Computed values

Sr2HfTiO6 in I4/m, -3% biaxial strain in the (001) plane by MACE-MPA-0 (machine-learned potential) -> elastic strain energy 22.53 meV atom⁻¹, average in-plane stress (σxx + σyy)/2 (tensile > 0) -9.532 GPa
PdAgSn2Al2 in P-6m2, hexagonal by DFT-PBE -> density 6.689 g/cm3, mean distance to the closest neighbouring atom 2.720 Å, unit-cell edge length a 4.396 Å, c-axis lattice parameter 7.501 Å, mean bond length between the Pd site and its 11 nearest neighbours 3.056 Å
Zr4CoNi3Si4 in Pm by MACE-MPA-0 (machine-learned potential) -> bulk elastic modulus 158 GPa
YScN2 in P4/mmm, tetragonal, +1.8% shear strain between [001] and [110] by PBE0 -> computed direct band gap 1.672 eV
wurtzite BeSe in P63mc by GFN1-xTB (tight binding) -> VRH shear modulus G 69.36 GPa, VRH Young's modulus 165.0 GPa, total energy per atom referenced to the zinc-blende (B3) structure 9.85 meV atom⁻¹, Poisson's ratio (Voigt–Reuss–Hill average) 0.190, longitudinal sound velocity vl (polycrystalline) 6.500 km s⁻¹, isotropic aggregate VS 4.022 km s⁻¹
AuSbAsCl in R3m by TPSS -> computed electronic band gap 0.00 eV
Ba2ZrTiO6 in P4/mmm, +2.4% uniaxial strain along [110] by MACE-MPA-0+D3(BJ) (machine-learned potential) -> atomic volume 14.2 Å³/atom
zinc metasilicate (ZnSiO3) in C2/m, monoclinic by PBE+D3(BJ) -> CBM effective mass 0.36 mₑ
Li4ZrCO6 in C2 by DFT-PBEsol -> atomic volume 10.8 Å³/atom
NaInSi2O6 in C2/c, monoclinic by DFT-PBE -> atomic volume 12.1 Å³/atom [observed: volume 11.59 Å³/atom (diffraction)]
matlockite (PbFCl) in P4/nmm, tetragonal, at 6 GPa by r²SCAN+rVV10 -> hole conductivity effective mass (directional harmonic mean) 0.819 mₑ
HfZrS4 in P21/m by PET-OMat-S (machine-learned potential) (remark: without LO-TO splitting) -> highest-frequency Γ mode without LO–TO splitting 342 cm^-1
Nd2Ir2O7 in Fd-3m, +4.5% biaxial strain in the (001) plane by DFT-PBE -> density 8.839 g/cm3, mean distance to the closest neighbouring atom 2.119 Å, minimum distance from Nd to its nearest neighbors 2.291 Å, longest Nd–neighbour distance in the first coordination sphere 2.605 Å, (001) out-of-plane strain -4.243 %
In2GaAlS6 in R3, rhombohedral by DFT (LDA) -> CBM effective mass 0.08 mₑ
Cu2GaAlTe4 in I-4 by DFT-PBE -> hole conductivity effective mass (directional harmonic mean) 0.157 mₑ
AuInCr4Se8 in F-43m, cubic by DFT (LDA) -> largest local spin magnetic moment μ_spin 2.917 μB